CsSc(HPO4)2 (P21/c): calculated and measured properties

Volume: calculated: r²SCAN 12.93 Å³/atom; PBEsol 12.75 Å³/atom; MACE-MPA-0 (machine-learned potential) 13.57 Å³/atom; r²SCAN+D3(BJ) 12.7 Å³/atom | expt.: 12.88 Å³/atom (295 K, diffraction)